Calculated properties

- AgAuCdSiSe4 in I-4: r2SCAN meta-GGA V/N 25.5 Å³/atom
- In5P2N2Sb in C2: GAM V/N 23.7 Å³/atom
- AgRu2Al3In in Amm2: DFT (PBEsol) V/N 15.3 Å³/atom
- CaCdC2O6 in R-3: r2SCAN meta-GGA V/N 11.9 Å³/atom
- CaPt2GeSi in P4/nmm: r2SCAN+rVV10 V/N 17.9 Å³/atom
- ZrS2 in P63mc: HSE06+D3(BJ) V/N 21.7 Å³/atom
- Ti4CoCu8Al3 in P4/mmm, biaxially strained by +1.6% in the (001) plane: DFT (PBEsol) V/N 13.2 Å³/atom
- C8H6N2S6 in P21/c, external pressure of 0.5 GPa: HSE06+D3(BJ) V/N 12.8 Å³/atom; vs experiment: C8H6N2S6 (P21/c) at ambient pressure: volume 13.60 Å³/atom (150 K, diffraction)
- Sc4BiSe3 in I4/mmm: BEEF-vdW V/N 22.8 Å³/atom
- Ti2TaNbNi2Si10 in I4/mmm: SevenNet-l3i5 (machine-learned potential) V/N 14.6 Å³/atom
- In4GaScP6 in Pmm2: r2SCAN meta-GGA V/N 24.9 Å³/atom
- PbAuBiSe3 in P21/m: PET-OMat-S (machine-learned potential) V/N 28.9 Å³/atom
- quadruple perovskite YV4Cu3O12: PET-OMat-S (machine-learned potential) V/N 10.2 Å³/atom
- PtNi7 in P-6m2, biaxially strained by -1.2% in the (0001) plane: MEAM (force field) V/N 11.3 Å³/atom
- Sc3O in P6322, biaxially strained by +0.5% in the (0001) plane: PET-OMAD-S (machine-learned potential) V/N 17.3 Å³/atom
- V11Ni in Immm: HSE06 hybrid DFT V/N 12.8 Å³/atom